Calculated properties

With SCAN, we obtain for Al4PAs2Sb [I-42m] a calculated bandgap energy of 1.5 eV.

Calculations on rhombohedral ordered HgS₀.₈Te₀.₂ [R3m] with HISS+SOC yield an average volume per atom of 27 Å³ per atom.

With vdW-DF-cx, we obtain for tetragonal VCuPd₂ [I4̄m2] (remark: doubtful: it includes the strain energy of another functional's geometry) an E_f of -0.2 eV/atom.

Calculations on rhombohedral TaV₂N₃ [R32] with PBEsol yield an E_f of -1.4 eV/atom.

With HSE12s, we obtain for trigonal TaPt₂S₃Se₃ [P3m1] (-2.4% strain along the [11̄00] axis, no transverse cell relaxation) a calculated bandgap energy of 0.0 eV.

Calculations on cubic Ca₃AlO [Pm3̄m] (-1% uniaxial strain parallel to [110]) with r²SCAN (remark: doubtful: the k-mesh, or the interpolation on it, may be too coarse; without LO-TO splitting) yield a highest optical phonon frequency at Γ of 297 cm^-1.

With LDA, we obtain for Ni3AgN [Pm-3m] (+3% biaxial strain in the (001) plane, other dimensions held) a magnetization M of 0.0 μB per atom.

Calculations on infinite-layer CaCuO₂ (-1.5% uniaxial strain parallel to [110]) with PBEsol (remark: without LO-TO splitting) yield a highest optical phonon frequency at Γ of 623 cm^-1. In experiments on CaCuO2 (infinite-layer, P4/mmm), the highest zone-centre phonon is 573 cm⁻¹ (film, 300 K, infrared reflectivity).

Calculations on cubic Ti₃Ru [Fm3̄m] with PBEsol (remark: without LO-TO splitting) yield a highest optical phonon frequency at Γ of 227 cm^-1.

With r²SCAN, we obtain for tetragonal ZrNbRe₂ [P4/mmm] (applied [100]–[001] shear of +2.25%) an electronic DOS in a window of about ±0.2 eV centered on the Fermi energy of 0.574 states/eV per atom, a mean carrier speed at the Fermi energy of 5.494 10⁵ m/s, an energy relative to the unstrained structure of 2.537 meV atom⁻¹ and a shear stress of 2.179 GPa.

Calculations on rhombohedral Na₂CuSnCl₆ [R3] with r²SCAN yield an average volume per atom of 24 Å³ per atom.

With MACE-MPA-0 (machine-learned potential), we obtain for 1T-palladium diselenide (+2% uniaxial strain parallel to [0001]) an average volume per atom of 21 Å³ per atom. Experiment gives unstrained PdSe2 (Pbca) a volume of 21.20 Å³/atom (diffraction).